First-principles data

- tetragonal Al2GaN5Tl2 (space group I-4m2): r²SCAN (remark: doubtful: the gap is so narrow that the bands may be crossed or inverted) calculated energy gap 0.06 eV
- MnCoPd2Ni2 (space group P2/m): GGA-PBEsol unit-cell parameter a 4.399 angstrom, unit-cell parameter b 2.651 angstrom, c 6.327 angstrom, ρ_calc 10.01 g/cm^3, mean nearest-neighbor separation 2.523 angstrom, conventional unit-cell parameter β 93.14 degrees
- δ-CMo: GGA-PBEsol formation energy per atom 0.07 eV atom⁻¹ [expt.: CMo (simple hexagonal, P-6m2): formation enthalpy -8.4 kJ/mol (298 K)]
- orthorhombic Lu2O7TaY (space group Cmcm), under biaxial strain of +2.25% in the (001) plane: r²SCAN calculated direct band gap 3.705 eV
- monoclinic C3Hf2Ru2 (space group C2/m), +2.25% strain applied along the [001] axis: r²SCAN unit-cell parameter a 10.59 angstrom, unit-cell parameter b 3.211 angstrom, c 5.459 angstrom, ρ_calc 11.25 g/cm^3, mean nearest-neighbor separation 2.126 angstrom, smallest first-neighbour distance of hafnium 2.282 angstrom
- ScPtAuCu (space group Pmmm), +2.25% biaxial strain in the (001) plane: r²SCAN calculated energy gap 0.00 eV
- Ta6PtAl2 (space group P-62m): r²SCAN cell volume per atom 17.5 Å3/atom
- Na3Mg4Y (space group P4/mmm): SevenNet-l3i5 (machine-learned potential) elastic modulus C44 9.33 GPa, ν_VRH 0.346, longitudinal wave speed cL in a polycrystal 3.860 km s⁻¹, polycrystalline transverse sound velocity 1.872 km s⁻¹, elastic Debye temperature θD 205.2 K
- BaZrSe3 (space group I4/mcm): r²SCAN formation energy per atom -1.92 eV atom⁻¹
- inverse Heusler CoGeMn2, +3.6% strain applied along the [110] axis: PBEsol+DMFT largest persistent d-electron local moment in the paramagnet 2.799 Bohr magnetons, largest equal-time local magnetic moment of any d shell 3.121 Bohr magnetons
- quaternary Heusler CoFeGaMn (space group F-43m): WC DOS near EF (about ±0.2 eV) 1.050 states/eV per atom, mean Fermi speed 1.009 10⁵ m/s, spin polarization P close to the Fermi level 89.75 %, largest local spin magnetic moment μ_spin 2.573 Bohr magnetons
- 18R-Se2Sn: vdW-DF-C09 calculated energy gap 0.60 eV [expt.: Se2Sn (P-3m1): optical gap 1.21 eV (300 K, piezoreflectance)]
- Cu3AsTe4 (space group Pmn21), -1.5% biaxial strain in the (001) plane: PBEsol+D3 DOS near EF (about ±0.4 eV) 0.472 states/eV per atom
- tetragonal CuGe2RhSr (space group I-4m2): r²SCAN cell volume per atom 18.9 Å3/atom
- tetragonal Au4Ni3 (space group I4/mmm), +1.2% strain applied along the [100] axis: GGA-PBEsol c 24.15 angstrom, ρ_calc 16.14 g/cm^3, mean nearest-neighbor separation 2.554 angstrom, smallest first-neighbour distance of gold 2.621 angstrom, longest Au bond length in the first coordination shell 2.917 angstrom, strain averaged over the two transverse directions -0.568 %
- rhombohedral Al3VZr2 (space group R-3m), ↑↓↑↓ spin stacking of (0001) planes: HSE DOS near EF (about ±0.4 eV) 0.334 states/eV per atom, largest local spin magnetic moment μ_spin 2.431 Bohr magnetons
- triclinic C17Fe5O16Pd (space group P-1): r2SCAN+D3(BJ) formation energy per atom -0.65 eV atom⁻¹
- tetragonal AgCuN4Sb2 (space group I-4): r²SCAN ρ_calc 6.808 g/cm^3, mean nearest-neighbor separation 2.065 angstrom, unit-cell parameter a 4.967 angstrom
- monoclinic Ag2MgS2Se2Si (space group C2): MS0 me* 0.21 m₀
- tetragonal Mo3Nb5 (space group P4/mmm), -2.4% strain applied along the [001] axis: DFT-LDA calculated energy gap 0.00 eV
- tetragonal AlAuZr2 (space group I4/mmm): MACE-MPA-0 (machine-learned potential) (remark: without LO-TO splitting) maximum zone-center phonon frequency (no LO-TO splitting) 249 cm⁻¹
- tetragonal Hf4Mn5Zr (space group P4/mmm), spin-restricted: r²SCAN (remark: doubtful: it includes the strain energy of another functional's geometry) energy difference ΔE with respect to the ferromagnetically initialised state 67.98 meV per Mn atom
- CrCu7 (space group Fm-3m): GGA-PBEsol (remark: without LO-TO splitting) maximum zone-center phonon frequency (no LO-TO splitting) 286 cm⁻¹
- tetragonal FeIr9V2 (space group P4/mmm): HSEsol (remark: not the ground state) DOS near EF (about ±0.4 eV) 0.438 states/eV per atom, spin polarization P close to the Fermi level 18.55 %, largest local spin magnetic moment μ_spin 3.710 Bohr magnetons